Formula & Symmetry & System & Method & Calculated electronic band gap [eV] & experiment \\
\hline
SrTeF$_6$ & C2/m & - & HSE & 5.68 & - \\
TlAt & Fm$\bar{3}$m & - & r²SCAN & 2.01 & - \\
MnC2O6 & R-3 & two-dimensional structure, 2 layers & HISS & 3.90 & - \\
VIr2 & I41/amd & (101) surface, 7.4 Å film & r²SCAN & 0.00 & - \\
CoLa$_3$ & Pnma & (001) surface plane, 6.5 Å thin film & HSE & 0.00 & bulk CoLa3 (Pnma): band gap = 0 eV (a metal, no gap) \\
TaW2Mo & Immm & (010) surface, 4.5 Å film & HSE & 0.00 & - \\
Pd$_2$AsTe & - & thin film exposing the (11$\bar{2}$0) face, ~8 Å thick & HSE12s & 0.00 & - \\
Zn$_2$SrK$_2$Se$_3$S & Cm & - & GGA-PBEsol & 1.56 & - \\